1. magnesium bismuth oxide (Mg4Bi2O) (I4/mmm, #139): r2SCAN energy of formation -1.0 eV/atom
2. cesium mercury lead sulfide (Cs2HgPbS4) (C2, #5): r2SCAN mean electron mass 0.58 m_e
3. Ba2GeSe4 (Ama2, #40): r2SCAN static permittivity 11
4. cubic barium fluoride: PBEsol computed band gap 6.8 eV; vs lab value: band gap = 10.5 eV
5. strontium tin selenide (SrSnSe2) (Cm, #8): PET-OMAD-S (machine-learned potential) (remark: without LO-TO splitting) top optical phonon 160 cm-1
6. Ir-Cu compound IrCu (I41/amd, #141): HSE03 computed band gap 0.0 eV
7. LaHBrI (R3m, #160), external pressure of 0.5 GPa: SevenNet-l3i5+D3(BJ) (machine-learned potential) (remark: without LO-TO splitting) top optical phonon 1011 cm-1
8. ScIrNiIn (F-43m): HSE06 computed band gap 0.0 eV
9. ordered Ge0.5Si0.5C (P-6m2, #187), external pressure of 4.5 GPa: HSE06+D3(BJ) computed band gap 1.9 eV
10. ZrAgGa2 (P4/mmm), at 4.5 GPa: PET-OMAD-S (machine-learned potential) (remark: without LO-TO splitting) top optical phonon 232 cm-1
11. SiSeO (I212121): HSE06 computed band gap 3.7 eV
12. ordered Cs0.25K0.25Rb0.5LiTe (I4mm, #107): optPBE-vdW shear modulus (Hill average) 10.32 GPa, Young's modulus (Hill average) 26.20 GPa, highest zone-centre vibration of the computed cell 314.3 cm⁻¹, energy of mixing from CsRbLi2Te2 and KRbLi2Te2 in the P4mm structure 2.277 meV/atom, Poisson's ratio (Hill average) 0.270, longitudinal speed of sound in a polycrystal 2.975 km/s
13. HgPtCl6 (C2/m): LDA (remark: without LO-TO splitting) top optical phonon 342 cm-1
14. ZnHgSe2 (Cm): HSE06 computed band gap 0.9 eV
15. V-Cu compound VCu3 (Pm-3m, #221): PBEsol elastic Debye temperature 363.1 K
16. bismuth dioxide (C2/c, #15), -2.4% axial strain along [100] at fixed cross-section: PBEsol computed band gap 1.2 eV; vs lab value: unstrained BiO2 (C2/c): optical gap = 2.0 eV (at an unstated temperature)